DFT results

Formula, Space group, System, Functional, Remark, Result, measured
Li2PdO2 (lithium palladium oxide), "Immm, #71", -1.5% uniaxial strain along [010], LAK, doubtful, harmonic average of the effective mass of holes over crystal directions 1.588 mₑ, -
antifluorite Li2Se, Fm-3m, +1% biaxial strain in the (001) plane, DFT-PBEsol, -, harmonic average of the effective mass of holes over crystal directions 0.562 mₑ; Voigt–Reuss–Hill shear modulus 26.30 GPa; Young's modulus (Voigt–Reuss–Hill average) 62.43 GPa; E_strained − E_unstrained 0.802 meV atom⁻¹; avg. in-plane stress (+ = tension) 0.753 GPa, -
3C-SiC, "F-43m, #216", -3.6% biaxial strain in the (001) plane, DFT (LDA), -, harmonic average of the effective mass of holes over crystal directions 0.540 mₑ; E_strained − E_unstrained 39.37 meV atom⁻¹; avg. in-plane stress (+ = tension) -18.22 GPa, "unstrained SiC (3C, F-43m): hole mass 0.45 m_e"
ZnSiN2, R-3m, "+1.6% biaxial strain in the (0001) plane, other dimensions held", DFT-PBEsol, -, harmonic average of the effective mass of holes over crystal directions 0.674 mₑ; E_strained − E_unstrained 8.018 meV atom⁻¹; avg. in-plane stress (+ = tension) 10.04 GPa, -
wurtzite ZnO, -, -0.8% biaxial strain in the (0001) plane, DFT-PBEsol, -, harmonic average of the effective mass of holes over crystal directions 0.391 mₑ; E_strained − E_unstrained 1.121 meV atom⁻¹; avg. in-plane stress (+ = tension) -1.750 GPa, "unstrained ZnO (wurtzite, P63mc): hole mass 0.59 m_e (single value)"
CsO (cesium oxide), "P6_3/mmc, #194", -, revPBE+D3, doubtful, harmonic average of the effective mass of holes over crystal directions 1.921 mₑ, -
cubic antiperovskite Ca3NSb, -, -, DFT (LDA), -, harmonic average of the effective mass of holes over crystal directions 0.138 mₑ, -
sphalerite (ZnS), -, at 7.5 GPa, DFT-PBEsol, -, harmonic average of the effective mass of holes over crystal directions 0.362 mₑ; Voigt–Reuss–Hill shear modulus 32.71 GPa; Young's modulus (Voigt–Reuss–Hill average) 89.40 GPa; C11 136.7 GPa; C12 99.37 GPa, "ZnS (F-43m): Young's modulus 74 GPa (polycrystal, CVD, treated at high temperature and pressure); ZnS (F-43m) at ambient pressure: shear modulus 30.9 GPa (isotropic average of measured elastic constants), C12 65.3 GPa (single crystal, 300 K); ZnS (sphalerite, F-43m) at ambient pressure: C11 102 GPa (single crystal, 298 K); ZnS (zincblende, F-43m) at ambient pressure: hole mass 0.59 m_e (300 K)"
anatase (TiO2), -, -, DFT (r2SCAN), -, harmonic average of the effective mass of holes over crystal directions 1.465 mₑ, hole mass 0.8 m_e (anatase)
ScGaN2, P3m1, on the lattice of ScInN2, DFT-PBE, doubtful, harmonic average of the effective mass of holes over crystal directions 0.513 mₑ, -
wurtzite Si0.5Ge0.5, -, -0.8% biaxial strain in the (0001) plane, DFT-PBEsol, -, harmonic average of the effective mass of holes over crystal directions 0.177 mₑ; Voigt–Reuss–Hill shear modulus 57.81 GPa; Young's modulus (Voigt–Reuss–Hill average) 141.8 GPa; C11 175.0 GPa; C12 50.51 GPa, -
zinc-blende ZnSe, "F-43m, #216", +1.5% biaxial strain in the (001) plane, DFT-PBE, -, harmonic average of the effective mass of holes over crystal directions 0.211 mₑ; E_strained − E_unstrained 2.085 meV atom⁻¹; avg. in-plane stress (+ = tension) 1.067 GPa, unstrained ZnSe (F-43m): hole mass 0.6 m_e (density-of-states)
MgZnO2, P-4m2, -1% biaxial strain in the (100) plane, SCAN, -, harmonic average of the effective mass of holes over crystal directions 0.923 mₑ; E_strained − E_unstrained 1.759 meV atom⁻¹; avg. in-plane stress (+ = tension) -2.350 GPa, -
rock-salt NaBr, -, at 6 GPa, PBE+D4, -, harmonic average of the effective mass of holes over crystal directions 0.830 mₑ, -
Al3BN4, "Cm, #8", -, DFT (LDA), -, harmonic average of the effective mass of holes over crystal directions 0.825 mₑ, -
wurtzite BeS, P63mc, -, LDA (VWN), -, harmonic average of the effective mass of holes over crystal directions 0.572 mₑ, -
ordered Ga0.5Al0.5P, "I-42d, #122", -, DFT (LDA), -, harmonic average of the effective mass of holes over crystal directions 0.270 mₑ, -
LiO3Br, R3m, -, DFT-PBEsol, -, harmonic average of the effective mass of holes over crystal directions 0.950 mₑ; C11 58.40 GPa; C12 26.94 GPa; C13 -3.82 GPa; C33 25.57 GPa, -
ordered Zr0.5Hf0.5O2, "I4_1/a, #88", on the lattice of ZrGeO4, DFT-PBE, doubtful, harmonic average of the effective mass of holes over crystal directions 1.260 mₑ, -
MgAl2GeN4, "I-4, #82", -, DFT-PBEsol, doubtful, harmonic average of the effective mass of holes over crystal directions 1.536 mₑ, -
hexagonal Li3P, P63/mmc, "+1.5% biaxial strain in the (11-20) plane, other dimensions held", DFT (r2SCAN), -, harmonic average of the effective mass of holes over crystal directions 0.627 mₑ, -
SrGaSiH, "P3m1, #156", "+2% biaxial strain in the (0001) plane, other dimensions held", PBE+D3(BJ), doubtful: the gap is so narrow that the bands may be inverted, harmonic average of the effective mass of holes over crystal directions 0.588 mₑ, -
ordered Mg0.75Zn0.25O, "Pm-3m, #221", -2% biaxial strain in the (001) plane, DFT-PBEsol, doubtful, harmonic average of the effective mass of holes over crystal directions 0.868 mₑ, -
ordered Sc0.5In0.5N, "P-4m2, #115", -1% biaxial strain in the (001) plane, optB88-vdW, -, harmonic average of the effective mass of holes over crystal directions 1.053 mₑ, -